First-principles data

According to DFT (PBEsol), wurtzite ZnSe in P63mc (remark: without LO-TO splitting) has a top zone-centre optical mode of 213 1/cm. In experiments on ZnSe (zincblende, F-43m), the highest zone-centre phonon is 207 cm⁻¹ (Raman scattering). According to SevenNet-l3i5 (machine-learned potential), ZnTiCTe in #160 has a volume of 21 A^3/atom. At the DFT (PBE) level, SrPtZn in Ima2 (+0.8% biaxial strain in the (001) plane) shows a D(E) averaged from about 0.2 eV below to about 0.2 eV above E_F of 0.423 states/eV per atom, a strain energy of 0.728 meV per atom and an average in-plane normal stress (+ tensile, − compressive) of 0.850 GPa. At the PET-OMat-S (machine-learned potential) level, Cd3Zn3S5Te in #156 shows a G_H of 18.52 GPa, a Hill Young's modulus E_H of 49.82 GPa, a stiffness matrix element C11 of 77.08 GPa, a stiffness matrix element C12 of 40.95 GPa, a stiffness matrix element C13 of 35.73 GPa and a stiffness matrix element C33 of 105.5 GPa.